Simulation summary

NaRb3H4 (Pmmm), +0.5% uniaxial strain along [010]; HSE06@PBE; calculated electronic band gap: 3.32 eV
HfSe2, freestanding sheet; r²SCAN; effective mass of electrons: 0.37 m₀
YBiO2Te (I4mm); r²SCAN; effective mass of electrons: 0.21 m₀
SrCaTiO4 (I4mm); MACE-MPA-0 (machine-learned potential) (remark: without LO-TO splitting); highest Γ-point phonon frequency: 581 cm-1
ZrGeO4 (Pmn21), +3% biaxial strain in the (100) plane, other dimensions held; r²SCAN; hole effective mass mh* harmonically averaged over directions: 1.985 m₀; ⟨σ∥⟩ (tension positive): 12.33 GPa
Cd3BeSe3Te (P3m1); PBEsol; theoretical density: 5.531 g/cm^3; average distance from each atom to its closest neighbor: 2.507 Å; unit-cell edge length a: 4.202 Å; c-axis lattice parameter: 13.95 Å; average Be-site bond length (4 nearest neighbors): 2.459 Å
TaWRh6 (P4/mmm); LDA; density of states within about 0.2 eV of the Fermi energy: 0.604 states/eV per atom
SiO2 (C2/c), -1.5% uniaxial strain along [100]; r²SCAN; volume: 14.5 Å^3/atom; vs expt.: unstrained SiO2 (P3221): volume = 12.56 Å³/atom (298 K, diffraction)
Sn5S2SeTe2 (I4mm), on the lattice of Pb5S2SeTe2; PBE; hole effective mass mh* harmonically averaged over directions: 0.440 m₀
In3AlSb4 (Pmm2), +0.75% biaxial strain in the (100) plane; PBE0; calculated smallest valence-to-conduction band gap at the same k-point: 1.355 eV
YAl4BN6 (P3m1), at 3 GPa; r²SCAN; calculated electronic band gap: 3.08 eV
ZrVTe8 (P422), -1% uniaxial strain along [110]; PET-OMat-S (machine-learned potential); E(ε) − E(0): 0.541 meV/atom; σ_uniaxial (tensile > 0): -0.571 GPa
Sn3Sb2 (Pn-3m), +1% biaxial strain in the (001) plane; PBEsol; volume: 35.2 Å^3/atom
Zr5C2N3 (C2/m), +5.4% shear strain between [010] and [100]; r²SCAN; calculated electronic band gap: 0.00 eV
Sc2InAlN4 (R-3m), R-3m order with 20% unlike pairs; PBE; calculated electronic band gap: 0.66 eV
Mo5B6 (Cmmm), +1% biaxial strain in the (010) plane; PET-OMat-S (machine-learned potential); volume: 10.1 Å^3/atom